We ran PBE+U on high-temperature monoclinic Bi2MoO6 and found that its lattice constant a is 17.519 Å, its lattice constant b is 22.876 Å, its lattice constant c is 5.668 Å and its cell angle β is 90.55 degrees. When Ta4AlC3 (P63/mmc) is measured, the volume is 12.64 Å³/atom (293 K, diffraction). When Ta4AlC3 MAX phase is calculated with r2SCAN-L, the volume is 12.9 Å³/atom. We ran DFT-r2SCAN on Co2TiGa (space group #225) and found that its cohesive energy is 4.75 eV per atom. Experiment gives FeTiO3 (R-3) an ordered moment of 4 μB (ilmenite, for Fe). We ran HSEsol on ilmenite FeTiO3 (space group #148) and found that its spin moment of Fe is 3.41 μB. In experiments on LaRu2 (Fd-3m), the volume is 19.05 Å³/atom (diffraction). We ran HSEsol on C15 LaRu2 (space group #227) and found that its volume is 18.4 Å³/atom. As measured, Cu3Mg(OH)6Cl2 (P-3m1) has a = 6.273, c = 5.747 Å (293 K, diffraction). When haydeeite (Cu3Mg(OH)6Cl2) is calculated with revTPSS, the lattice constant a is 6.234 Å and the lattice constant c is 5.803 Å. We ran B3LYP on CsNbB2O6 (space group #31) and found that its calculated least direct gap is 5.61 eV. When MoI2 (space group #64) is calculated with r2SCAN+rVV10, the spin moment of Mo is 0.00 μB. As measured, LuNi2B2C (I4/mmm) has a C11 of 293.9 GPa (77 K, ultrasonic phase method) and a C12 of 163.4 GPa (77 K, ultrasonic phase method). We ran rVV10 on LuNi2B2C (space group I4/mmm) and found that its isotropic shear modulus is 72.7 GPa, its isotropic Young's modulus is 193 GPa, its isotropic Poisson's ratio is 0.327, its elastic constant C11 is 272 GPa, its elastic constant C12 is 156 GPa and its elastic constant C13 is 129 GPa. As measured, NiF2 (P42/mnm) has a shear modulus of 45.9 GPa (rutile, 300 K, Hill average from single-crystal elastic constants, ultrasonic pulse), a Poisson's ratio of 0.331 (rutile, 300 K, Hill average from single-crystal elastic constants, ultrasonic pulse), a C11 of 145 GPa (300 K, ultrasonic pulse superposition), a C12 of 110.4 GPa (300 K, ultrasonic pulse superposition) and a C13 of 90.9 GPa (300 K, ultrasonic pulse superposition). When rutile NiF2 is calculated with revPBE+D3 (remark: D3 may have made this false), the isotropic shear modulus is 36.2 GPa, the isotropic Young's modulus is 97.5 GPa, the isotropic Poisson's ratio is 0.348, the elastic constant C11 is 123 GPa, the elastic constant C12 is 103 GPa and the elastic constant C13 is 81.6 GPa. Experimentally, Ag (Fm-3m) has a shear modulus of 29 GPa (polycrystal, cast block, average over directions, torsion), a Young's modulus of 80 GPa (fcc), a Poisson's ratio of 0.37 (polycrystal, 295 K), a C11 of 122.2 GPa (single crystal) and a C12 of 97.3 GPa. We ran rev-vdW-DF2 on 3C-Ag and found that its isotropic shear modulus is 30.4 GPa, its isotropic Young's modulus is 83.0 GPa, its isotropic Poisson's ratio is 0.367, its elastic constant C11 is 125 GPa, its elastic constant C12 is 92.9 GPa and its elastic constant C13 is 92.9 GPa. In experiments on Pd3Pb (Pm-3m), a = 4.031 Å (296 K, powder XRD). When Pd3Pb (space group #221) is calculated with PBE+D3, the lattice constant a is 4.052 Å.